Crystal  Symmetry  System  Theory  Result  expt.
BiSi$_{2}$NbO$_{8}$  No. 119  +0.75% uniaxial strain along [001]  DFT-PBE  strain averaged over the two transverse directions -0.239 %  -
Pd$_{3}$Ni$_{4}$Ge$_{4}$Si  No. 107  +2% biaxial strain in the (001) plane  PET-OMat-S (machine-learned potential)  cell volume per atom 14.4 Å3/atom  -
Pb₂CuTeO₆  I4/m, #87  +2% biaxial strain in the (001) plane  PBE+U  m$_{e}$* 1.48 mₑ  -
PbZrO2Se  P4/mmm  at 12 GPa  DFT-PBEsol  m$_{e}$* 0.11 mₑ  -
Cs2Pb2Cl5Br  Cmmm  +3% shear strain between [010] and [100]  PBE0@PBE  calculated energy gap 3.23 eV  -
LiAg3O2  Pn-3m  -  DFT-PBEsol  cell volume per atom 14.1 Å3/atom  LiAg3O2 (Ibam): volume = 14.10 Å³/atom (diffraction)
rhombohedral BiAlO$_{3}$  No. 161  -  DFT-r2SCAN  cell volume per atom 11.1 Å3/atom  -
PbSiP$_{2}$  No. 156  -  PBE+D3(BJ)  cell volume per atom 25.4 Å3/atom  -
B-phase VO$_{2}$  -  +3.6% shear strain between [010] and [001]  DFT-PBE  net spin moment 0.33 μB per atom  -
NiCuAl3  P-3m1  on the lattice of PtCuAl3  DFT-PBE  N(E) within ~0.2 eV of E$_{F}$ 0.205 states/eV per atom  -
SnSi$_{3}$Ge$_{4}$  No. 25  +1% biaxial strain in the (001) plane  GFN1-xTB (tight binding)  strain energy per atom 1.518 meV/atom; average in-plane normal stress (+ tensile, − compressive) 0.997 GPa  -
CdMnTe$_{2}$  No. 8  +1.5% shear strain between [100] and [010]  rSCAN  maximum local spin moment 4.213 μ_B  -
delta2-MoN  -  +3% uniaxial strain along [11-20]  DFT-PBEsol  N(E) within ~0.2 eV of E$_{F}$ 0.474 states/eV per atom; mean carrier speed at the Fermi energy 6.800 10⁵ m/s; strain energy per atom 12.77 meV/atom; longitudinal stress in uniaxial tension (+) or compression (−) 14.08 GPa  -
Co$_{2}$OS  No. 187  at 5 GPa  DFT-PBEsol  mean carrier speed at the Fermi energy 1.941 10⁵ m/s  -
In$_{8}$Te$_{3}$Se$_{3}$S$_{2}$  No. 156  +4.5% shear strain between [1-100] and [0001]  PBE+D3(BJ)  mean nearest-neighbour (NN) spacing 2.700 Å; shortest S–neighbor distance in the first coordination shell 2.588 Å; maximum first-shell bond length around sulfur 2.595 Å  -
cubic CdS  No. 216  -  r²SCAN+rVV10  calculated energy gap 1.50 eV  band gap = 2.4 eV (sphalerite)